{"compound": "CuOsO3", "space_group": "I4122", "method": "r²SCANh", "largest atomic magnetic moment [μ_B]": 1.05, "magnetisation μ0M [T]": 0.00}
{"compound": "sodium rhenium oxide (Na5ReO6)", "space_group": "C2/m", "method": "r²SCANh", "volume [Å3/atom]": 11.8, "experiment": "volume = 10.83 Å³/atom (diffraction)"}
{"compound": "cobalt germanide (Co8Ge)", "space_group": "I4/mmm", "method": "r²SCAN", "largest atomic magnetic moment [μ_B]": 1.89, "magnetisation μ0M [T]": 1.65, "absolute value of the spin polarization at EF [%]": 57, "energy advantage of parallel spin alignment over the best alternative arrangement [meV per magnetic atom]": 221}
{"compound": "lithium tantalum niobium nitride (LiTaNb2N4)", "space_group": "Pnnm", "system": "(1 2 1) surface", "method": "r²SCAN", "WF [eV]": 4.07}
{"compound": "tantalum nickel selenide (Ta5Ni4Se2)", "space_group": "I4/mmm", "method": "r²SCAN+rVV10", "formation energy per atom [eV per atom]": -0.36}
{"compound": "Sn3SbAs", "space_group": "R-3m", "method": "r²SCAN+rVV10", "mass density [g/cm^3]": 6.30, "formation energy with respect to competing phases [meV per atom]": 61, "cohesive energy (E_coh) [eV per atom]": 3.24, "N(EF) [per eV per atom]": 0.16}
{"compound": "bismuth iridium oxide (BiIr2O7)", "space_group": "Pbcn", "method": "r²SCAN+rVV10", "volume [Å3/atom]": 12.1}
{"compound": "gold indium molybdenum sulfide (AuInMoS4)", "space_group": "P2", "method": "r²SCAN+rVV10", "volume [Å3/atom]": 22.6}
{"compound": "Fe2SrSiO5", "space_group": "P-1", "method": "r²SCAN+U", "volume [Å3/atom]": 12.8}
{"compound": "Bi2Cd2Na3KO", "space_group": "Immm", "method": "r²SCAN+rVV10", "net magnetic moment μ [μB/atom]": 0.00}
{"compound": "yttrium palladium germanide (YPdGe)", "space_group": "Pnma", "method": "r²SCAN", "shear modulus μ [GPa]": 53, "elastic modulus [GPa]": 138}
{"compound": "bismuth copper nickel oxide (BiCuNi2O6)", "space_group": "Cmmm", "method": "r²SCAN+U+rVV10", "mass density [g/cm^3]": 7.45, "formation energy with respect to competing phases [meV per atom]": 16}